Computed values

## hexagonal TiPo (P6_3/mmc)
r2SCAN results
D_calc: 8.14 g/cm³
energy relative to competing phases: 141 meV atom⁻¹
E_coh: 3.81 eV per atom
DOS at the Fermi level: 0.69 per eV per atom

## orthorhombic MgCu2SiSeS3 (Pmn2_1)
r2SCAN results
D_calc: 3.79 g/cm³
energy relative to competing phases: 12 meV atom⁻¹
E_coh: 3.99 eV per atom

## monoclinic Lu2O4 (C2/m), Cl interstitial defect (Cl_{i})
the study of a defect (r²SCAN, against HSE06's band edges) results
defect formation energy at mid-gap under the most favorable growth conditions: 4.04 eV
midgap interstitial formation energy E_form relative to the elemental phase: 2.84 eV

## tetragonal germanium(IV) selenide (P4_2/nmc), gap: HSE06, wavelength: 589, thickness: 500
an independent-particle absorption spectrum (r²SCAN, shifted to HSE06's gap) results
calculated energy of the absorption threshold above the fundamental gap: 0.18 eV
n(589 nm): 2.98
refractive-index anisotropy at 589 nm: 0.366
experiment: GeSe2 (phase not stated): refractive index 2.83 (at 589 nm, middle principal value)

## orthorhombic Mo2Nb (Fmmm)
r2SCAN results
D_calc: 9.65 g/cm³
energy relative to competing phases: 45 meV atom⁻¹
E_coh: 5.97 eV per atom
DOS at the Fermi level: 0.52 per eV per atom

## rhombohedral BeCd4Te5 (R3m)
the study of doping limits (r²SCAN+rVV10, against HSE06's band edges) results
Fermi-level limit for hole doping, measured upward from the top of the valence band: -0.25 eV
n-type doping limit below the conduction band minimum: 0.67 eV

## orthorhombic In2Sr3P4 (Pnnm), (100) surface plane
r²SCAN+rVV10 results
electron affinity (semilocal DFT): 2.47 eV
VBM depth below vacuum (semi-local functional): 3.45 eV

## wurtz-stannite CdLi2SiS4
HSE06 results
calculated energy gap: 3.9 eV
experiment: band gap 3.76 eV

## Zr2Ni2Si3 (Cmcm), (010) surface
the study of adsorption in HSE06 (starting from r²SCAN's structures) results
E_ads(H) from HSE06: -0.03 eV
CO adsorption energy (HSE06): -1.214 eV
HSE06-calculated ΔE_H* − ΔE_CO*: 1.19 eV

## trigonal SnPt2Se3 (P-3m1)
r²SCAN+rVV10 results
shear modulus G: 28 GPa
Young modulus: 75 GPa

## tetragonal SnGa2MgAs4 (I-42m)
HSE06 results
calculated minimum direct band gap: 1.17 eV
calculated band gap including spin-orbit coupling: 1.05 eV

## tetragonal GaSr2O4 (I4/mmm), (105) surface plane
r2SCAN results
surface energy per unit area: 0.7 J/m^2

## triclinic Pt2BiO4 (P-1)
r2SCAN results
remark: the magnetic order is undecided
magnetization M: 0.0 Bohr magnetons per atom

## tetragonal ScB4 (P4/mbm), (001) surface plane
LDA results
work function φ: 4.1 eV

## orthorhombic AlHS (Pnnm)
HSE06 results
calculated energy gap: 4.4 eV

## monoclinic Bi3YS6 (P2_1/m)
HSE06 results
calculated energy gap: 1.8 eV

## tetragonal InDy2Ge2 (P4/mbm), (301) surface plane
r2SCAN results
surface energy per unit area: 1.0 J/m^2

## orthorhombic germanium diarsenide (Pbam)
r²SCAN+D4 results
vacuum-level shift from one side of a freestanding layer to the other: 0.00 eV

## Ti10Ga3Sb3 (P-62m)
r²SCAN+rVV10 results
{0001} Wulff area fraction: 4 %

## trigonal Mg2SrN2 (P-3m1)
r²SCAN+rVV10 results
formation energy per atom: -0.9 eV per atom

## antiferrodistortive strontium titanium oxide
HSE06 results
calculated minimum direct band gap: 3.40 eV
calculated band gap including spin-orbit coupling: 3.39 eV
D_calc: 5.16 g/cm³
energy relative to competing phases: -35 meV atom⁻¹
experiment: band gap 3.2 eV (single crystal, 4.2 K, spectroscopic ellipsometry), band gap 3.26 eV (perovskite, single crystal, 3 K, optical absorption); SrTiO3 (Pm-3m): density 5.11 g/cm³ (theoretical full density)

## trigonal Bi2Hg (P-3m1)
r²SCAN+rVV10 results
particle elongation (Gibbs–Wulff construction): 1
equilibrium crystal shape (ECS) flatness: 1.18
area fraction of the dominant facet family in the Wulff shape: 40 %
Wulff-shape surface energy Σγ_hkl A_hkl/ΣA_hkl: 0.44 J/m^2
E_form (5 nm NP): 0.170 eV per atom
Wadell sphericity of the Wulff polyhedron: 0.94

## Na12Co4TaO4(CO3)4(PO4)3 (P1)
r²SCAN+U results
D_calc: 3.45 g/cm³
energy relative to competing phases: 24 meV atom⁻¹

## monoclinic Dy4Se7 (Pc)
r2SCAN results
volume per atom: 24 A^3/atom